First-principles data

Pd₃TeS₅ (Cm) | HSE06+D3(BJ) | calculated band gap Eg 0.00 eV
RhPd (P3m1) | HSEsol+SOC | calculated band gap Eg 0.00 eV
Mg4SSe2Te (Pmm2) | WC | calculated band gap Eg 1.81 eV
Ga₂Pt₄CaSr₃ (C2) | WC | calculated band gap Eg 0.00 eV
KHClI (Pm) | LDA | calculated band gap Eg 4.08 eV
Ag₂AsS₃ (Imm2) | HSEsol (remark: doubtful: it relaxed to a cell whose proportions differ from the given one's by over 8%) | calculated band gap Eg 0.00 eV
SrPtAuZn (R3m) | r2SCAN+SOC | calculated band gap Eg 0.00 eV
GaNiPdZr (F4̄3m) | r²SCAN | calculated band gap Eg 0.00 eV
AlNbO4 (Cmmm) | GW (G0W0@PBEsol) | calculated band gap Eg 3.18 eV
CoVAs (P4/nmm) | HSE06 | calculated band gap Eg 0.00 eV
indium(III) antimonide-I, -2% [110] uniaxial strain | MVS | calculated band gap Eg 1.32 eV; vs measured: unstrained InSb (zinc blende, F-43m): band gap = 0.24 eV
In₃CuCo (P3m1), biaxial ε∥ = +2%, (112̄0) plane | LDA | calculated band gap Eg 0.00 eV